Calculated properties

With hybrid DFT (HSE06), we obtain for Sr2ZrTiO6 (space group P4/mmm) a computed electronic band gap of 3.2 eV.
Calculations on Al3GaO6 (space group Cm) (under biaxial strain of -3% in the (010) plane) with DFT (r2SCAN) (remark: without LO-TO splitting) yield a highest optical phonon frequency at Γ of 880 cm-1.
Calculations on Al2CO (space group P-4m2) with PBE+D4 (remark: doubtful: it includes the strain energy of another functional's geometry) yield an energy difference ΔE with respect to the R3m ordered configuration of -172.8 meV atom⁻¹.
Calculations on InScN2 (space group C2/m) with DFT (PBE) (remark: doubtful) yield a me* of 0.18 m_e.
With rev-vdW-DF2, we obtain for Ge2BiSbSe5 (space group R3m) a theoretical density of 6.112 g cm⁻³, a ⟨dNN⟩ of 2.771 Å, an a of 4.016 Å, a c of 50.82 Å and a mean first-shell distance at the Se site of 2.886 Å.
With DFT (PBEsol), we obtain for SiSn (space group Imm2) (+1% axial strain in the [100] direction) a strain energy per atom of 0.784 meV atom⁻¹ and a uniaxial stress σ (positive in tension) of 0.943 GPa.
Calculations on ZrSi2C3 (space group P63mc) with DFT (PBEsol) (remark: without LO-TO splitting) yield a highest optical phonon frequency at Γ of 859 cm-1.
With DFT (PBE), we obtain for zinc-blende gallium(III) nitride (remark: without LO-TO splitting) a highest optical phonon frequency at Γ of 517 cm-1. As measured, it has a highest zone-centre phonon of 552 cm⁻¹.